Simulation summary

IrPt₄Al₅ (space group P4/m) by DFT-PBEsol => average volume per atom 14 A^3/atom
Pt2Co5NiGe4 (space group Fmm2) by MACE-MPA-0 (machine-learned potential) => average volume per atom 13 A^3/atom
Cd₃BeN₂O (space group P4/mmm) by SevenNet-0 (machine-learned potential) => average volume per atom 13 A^3/atom
Co3Si (space group P63/mmc), -1.2% uniaxial strain along [0001] by PET-MAD-S 1.6 (machine-learned potential) => average volume per atom 10 A^3/atom
GaSiO3 (space group P-31m) by r2SCAN+D3(BJ)-ATM => average volume per atom 11 A^3/atom
ScZrIn (space group I4mm) by DFT-HSE06 => average volume per atom 23 A^3/atom
GaAl5P3As3 (space group P3m1) by r2SCAN+SOC => average volume per atom 22 A^3/atom
CaSnS2 (space group P4/mmm), -1.5% biaxial strain in the (001) plane by DFT-r2SCAN => average volume per atom 23 A^3/atom
Ca₂IrCuC (space group P4/mmm) by DFT-r2SCAN => average volume per atom 20 A^3/atom
ScPdCuGe₂ (space group I4̄m2) by SevenNet-l3i5 (machine-learned potential) => average volume per atom 17 A^3/atom
BeZnBr₄ (space group I222) by HSE06+D3 => average volume per atom 31 A^3/atom
NaICl₂ (space group R3̄m) by DFT-HSE06 => average volume per atom 32 A^3/atom
Cu2HgIn2S5 (space group Cm) by BEEF-vdW => average volume per atom 23 A^3/atom
Al₇P₂As₂Sb₃ (space group R3m) by DFT-r2SCAN => average volume per atom 25 A^3/atom
In2Al2N3P (space group Pmm2) by TM => average volume per atom 15 A^3/atom
ZnGeN2 (space group I-42d) by DFT-HSE06 => average volume per atom 11 A^3/atom; vs expt.: ZnGeN2 (Pna21): volume 11.40 Å³/atom (diffraction)
SnGe (space group P6₃mc) by GFN1-xTB (tight binding) => average volume per atom 28 A^3/atom
AlCu (space group Cm) by DFT-PBEsol => average volume per atom 13 A^3/atom; vs expt.: AlCu (C2/m): volume 14.03 Å³/atom (diffraction)
SrMg3O4 (space group Cmmm) by DFT (LDA) => average volume per atom 11 A^3/atom
Te₂Se (space group P6₃mc), +2% [11̄00] uniaxial strain by rVV10 => average volume per atom 32 A^3/atom
Cr2GaC (space group C2/m) by MACE-MPA-0 (machine-learned potential) => average volume per atom 11 A^3/atom
SnSi6C (space group P-42m), -2.4% biaxial strain in the (001) plane by MS2 => average volume per atom 18 A^3/atom
epsilon-FeSi-type NiSi, -1.2% [111] uniaxial strain by DFT (LDA) => average volume per atom 11 A^3/atom; vs expt.: unstrained NiSi (Pnma): volume 12.09 Å³/atom (diffraction)
SnHfSiGeO₇ (space group P1) by DFT-r2SCAN => average volume per atom 13 A^3/atom
Ru₄Al₃Si (space group Pmmm) by DFT-HSE06 => average volume per atom 13 A^3/atom
Mo₄WRu₃ (space group I4/mmm) by SevenNet-l3i5 (machine-learned potential) => average volume per atom 15 A^3/atom
Cu₂InAlSe₄ (space group I4̄), (001) biaxial strain, ε = +0.75% by SevenNet-l3i5+D3(BJ) (machine-learned potential) => average volume per atom 23 A^3/atom
RhSn₂ (space group Fm3̄m) by MS2 => average volume per atom 21 A^3/atom; vs expt.: RhSn2 (I4/mcm): volume 19.25 Å³/atom (diffraction)
Ba₂Pd₃ (space group Immm) by DFT-r2SCAN => average volume per atom 25 A^3/atom
Ag₂PbI₄ (space group C2/m) by GFN1-xTB (tight binding) (remark: doubtful: it relaxed to a cell whose proportions differ from the given one's by over 8%) => average volume per atom 37 A^3/atom
LuSeH (space group P6̄m2) by TM (remark: doubtful: the cell isn't fully relaxed) => average volume per atom 15 A^3/atom
ScO₂ (space group P1̄), +2% [001] uniaxial strain by r2SCAN+D3(BJ) => average volume per atom 11 A^3/atom